First-principles data

TaCuAl (#129); PBEsol (remark: without LO-TO splitting); highest-frequency Γ mode without LO–TO splitting: 287 cm^-1
Ge2Sn3 (#160), (0001) biaxial strain, ε = +4.5%; r2SCAN (remark: without LO-TO splitting); highest-frequency Γ mode without LO–TO splitting: 216 cm^-1
HfS2 (#14); r2SCAN (remark: without LO-TO splitting); highest-frequency Γ mode without LO–TO splitting: 405 cm^-1; vs measured: HfS2 (P-3m1): highest zone-centre phonon = 338 cm⁻¹ (Raman at room temperature)
Mg2CdN2 (#12), lattice parameters set to Mg2ZnN2 values; PBEsol (remark: without LO-TO splitting); highest-frequency Γ mode without LO–TO splitting: 726 cm^-1
Ar (#223), P = 3 GPa; HSE06+D3 (remark: without LO-TO splitting); highest-frequency Γ mode without LO–TO splitting: 191 cm^-1
AuAg2In (#139); MACE-MPA-0 (machine-learned potential) (remark: without LO-TO splitting); highest-frequency Γ mode without LO–TO splitting: 132 cm^-1
BaSrCa2Bi2O (I4mm); PBEsol (remark: without LO-TO splitting); highest-frequency Γ mode without LO–TO splitting: 292 cm^-1
Mg2La2Pd (#139), (001) biaxial strain, ε = -1.5%; PBEsol (remark: without LO-TO splitting); highest-frequency Γ mode without LO–TO splitting: 221 cm^-1
stannite Cu2CdSnSe4; PET-MAD-S 1.6 (machine-learned potential) (remark: without LO-TO splitting); highest-frequency Γ mode without LO–TO splitting: 217 cm^-1
BiVO4 (I41/a), on the lattice of InVO4; PBEsol (remark: without LO-TO splitting); highest-frequency Γ mode without LO–TO splitting: 862 cm^-1; vs measured: unstrained BiVO4 (monoclinic, C2/c): highest zone-centre phonon = 825 cm⁻¹ (powder, Raman spectroscopy)
Fe2CuAl3 (#123), ε_[110] = +1.5%, uniaxial; PBEsol (remark: without LO-TO splitting); highest-frequency Γ mode without LO–TO splitting: 383 cm^-1
Sn3S4Se2 (#12), ε_[010] = -1.5%, uniaxial; r²SCAN+D3(BJ) (remark: without LO-TO splitting); highest-frequency Γ mode without LO–TO splitting: 331 cm^-1